DFT results

DFT (PBEsol) gives a nanosheet of IrMoS4 a magnetic moment of 0.16 μB per atom. DFT-LDA gives L12 Ni3Ga a magnetic moment of 0.12 μB per atom. Experiment gives Ni3Ga (Pm-3m) a saturation moment per atom of 0.029 μB (doped with 0.1 at.% Fe; printed per Fe atom, magnetization). r2SCAN meta-GGA gives RbNaVO3 (Cmcm) a magnetic moment of 0.17 μB per atom. optB88-vdW gives ScMnCo (Imma, No. 74) (remark: not the ground state) a magnetic moment of 0.37 μB per atom. r2SCAN meta-GGA gives KYMnO4 (Pbcm, No. 57) a magnetic moment of 0.43 μB per atom. DFT-LDA gives Fe2MnPd2Ni3 (Pmm2, No. 25) (remark: not the ground state) a magnetic moment of 1.52 μB per atom. PW91 gives TiFe6Si6 (P6/mmm, No. 191) a magnetic moment of 0.62 μB per atom. r2SCAN meta-GGA predicts that FeCr2S4 (iron chromium sulfide) (Fd-3m, No. 227) (under 5 GPa) has a magnetic moment of 0.29 μB per atom. When FeCr2S4 (normal spinel, Fd-3m) at ambient pressure is measured, the saturation moment per atom is 0.2686 μB (single crystal, 4.2 K, SQUID magnetometry).